Simulation summary

crystal; space group; system; experiment; functional; volume [Å³ per atom]
wurtzite BP; P63mc; -; BP (F-43m): volume 11.68 Å³/atom (diffraction); rVV10; 11.9
Rb; Im3̄m; under an applied pressure of 4.5 GPa; Rb (Im-3m) at ambient pressure: volume 88.23 Å³/atom (77 K, diffraction); r2SCAN; 52.6